Calculated properties

Calculations on SrBaNBr [R3m] (under uniaxial strain of +2.4% in the [0001] direction, other dimensions fixed) with HSE06@PBE yield a theoretical smallest direct gap of 2.699 eV.
Calculations on gallium scandium oxide (GaScO3) [R32] (cell parameters taken from GaAlO3) with RPBE yield a theoretical smallest direct gap of 4.878 eV.
Calculations on a sheet of Mo2Te3S with WC yield a theoretical smallest direct gap of 1.109 eV.
With GW (G0W0 from LDA), we obtain for 4H-tin(IV) sulfide a theoretical smallest direct gap of 2.218 eV. Measurements on SnS2 (P-3m1) find a smallest direct gap of 2.88 eV (optical measurement).
Calculations on cotunnite-type calcium hydride (-2.4% equibiaxial strain in (010), other strain components zero) with HSE06@PBE yield a theoretical smallest direct gap of 5.067 eV.
Calculations on ordered Cs0.5Rb0.5GaBr0.5Cl2.5 [Imm2] with HSE06@PBE yield a theoretical smallest direct gap of 2.667 eV.
Calculations on lead titanium tin oxide (Pb2TiSnO6) [Fm-3m] (cell parameters taken from Ba2TiSnO6) with PBEsol yield a theoretical smallest direct gap of 2.407 eV.
With PBE, we obtain for a sheet of thallium gallium diselenide (TlGaSe2) a theoretical smallest direct gap of 0.693 eV.
With HSE06@PBE, we obtain for Ge3Si3N8 [C2] (+1% uniaxial strain along [100]) a theoretical smallest direct gap of 4.304 eV.
With HSE06@PBE, we obtain for stannic chloride (SnCl4) [P2/c] (+2.4% (001) biaxial strain) a theoretical smallest direct gap of 3.786 eV.
With GW (G0W0 from LDA), we obtain for barium sulphide (BaS) [P6_3/mmc] (initial structure: wurtzite) a theoretical smallest direct gap of 3.993 eV. Measurements on BaS (phase not stated) find a smallest direct gap of 3.94 eV (2 K, at X).
With PBE, we obtain for ordered Sc0.8In0.2N [C2/m] (-1.6% (001) biaxial strain) a theoretical smallest direct gap of 1.355 eV.
Calculations on K3NaTe2O6 [P-3] (-3.6% biaxial strain in the (0001) plane, other dimensions held) with HSE06 yield a theoretical smallest direct gap of 5.041 eV.
Calculations on CuAu-ordered GaSb0.5As0.5 [P-4m2] (+0.75% (100) biaxial strain) with B3LYP (remark: doubtful: the run may have ended in a false, metastable or unconverged electronic or spin state) yield a theoretical smallest direct gap of 0.158 eV. Experiment gives unstrained GaSb0.5As0.5 (alloy, F-43m) a band gap of 0.81 eV.
With mBJ, we obtain for ordered SrZr0.5Ti0.5O3 [I4/m] a theoretical smallest direct gap of 3.547 eV.
Calculations on ordered In0.5Ga0.5N [Cm] with PBE0@PBE yield a theoretical smallest direct gap of 2.296 eV. In experiments on In0.5Ga0.5N (alloy, wurtzite, P63mc), the band gap is 1.75 eV (film, 295 K, optical absorption).
Calculations on lithia (Li2O) [Pn-3m] with HSE06 yield a theoretical smallest direct gap of 4.730 eV.
Calculations on ordered W0.5Mo0.5Se1.5Te0.5 [P3m1] (+1% (0001) biaxial strain) with PBE (remark: doubtful: the gap is so narrow that the bands may be crossed or inverted) yield a theoretical smallest direct gap of 0.619 eV.
Calculations on ceria (CeO2) [Fm-3m] (-1% biaxial strain in the (001) plane) with HSE06 yield a theoretical smallest direct gap of 3.795 eV. Measurements on unstrained CeO2 (cubic fluorite, Fm-3m) find a smallest direct gap of 3.27 eV (powder, UV-vis absorption).
With PBE, we obtain for ordered W0.25Mo0.75Se2 [P-6m2] (+1.5% equibiaxial strain in (0001), other strain components zero) a theoretical smallest direct gap of 1.152 eV.
Calculations on a sheet of TiZrSeS3O2 (+2% in-plane biaxial strain) with HSE06 yield a theoretical smallest direct gap of 1.877 eV.
With GLLB-SC, we obtain for Si2GeO6 [C2] (+1.6% biaxial strain in the (001) plane) a theoretical smallest direct gap of 8.315 eV.
Calculations on PbCsCl2Br [P4/mmm] with PBEsol+D3(BJ) yield a theoretical smallest direct gap of 1.370 eV. Experimentally, PbCsCl2Br (alloy, Pnma) has a band gap of 2.88 eV.
With GW (G0W0 from PBE), we obtain for NaAsS2 [R-3m] (at 4.5 GPa) a theoretical smallest direct gap of 2.260 eV. In experiments on NaAsS2 (P21/c) at ambient pressure, the band gap is 2.23 eV.